With DFT-r2SCAN, we obtain for ScInAl$_{2}$N$_{4}$ [R-3m] (P = 5 GPa) (remark: without LO-TO splitting) a highest phonon wavenumber at q = 0 (without LO–TO splitting) of 761 cm^-1. Calculations on scheelite-type hafnium silicate [I4$_{1}$/a] ((110)-plane biaxial strain: -1.2%) with DFT-PBEsol (remark: without LO-TO splitting) yield a highest phonon wavenumber at q = 0 (without LO–TO splitting) of 899 cm^-1. When unstrained HfSiO4 (I41/amd) is measured, the highest zone-centre phonon is 1022 cm⁻¹ (powder, Raman spectroscopy). With DFT-r2SCAN, we obtain for V2GaC [P63/mmc] (+3.6% uniaxial strain along [11-20]) (remark: without LO-TO splitting) a highest phonon wavenumber at q = 0 (without LO–TO splitting) of 705 cm^-1. With DFT-HSE06, we obtain for w-BN [P63mc] (+2.25% shear strain between [1-100] and [11-20]) (remark: without LO-TO splitting) a highest phonon wavenumber at q = 0 (without LO–TO splitting) of 1157 cm^-1. In experiments on unstrained BN (hexagonal, AA' stacking, P63/mmc), the highest zone-centre phonon is 1367 cm⁻¹ (infrared spectroscopy). Calculations on Pb$_{2}$MgSnTe$_{4}$ [R3m] with DFT-HSE06 (remark: without LO-TO splitting) yield a highest phonon wavenumber at q = 0 (without LO–TO splitting) of 199 cm^-1. Calculations on Sr$_{4}$SnGeO$_{8}$ [C2/m] with DFT-r2SCAN (remark: without LO-TO splitting) yield a highest phonon wavenumber at q = 0 (without LO–TO splitting) of 787 cm^-1. Calculations on NaKInGaF6 [F-43m] with DFT-PBEsol (remark: without LO-TO splitting) yield a highest phonon wavenumber at q = 0 (without LO–TO splitting) of 523 cm^-1. Calculations on YTaN2 [P63/mmc] with DFT-r2SCAN (remark: without LO-TO splitting) yield a highest phonon wavenumber at q = 0 (without LO–TO splitting) of 672 cm^-1.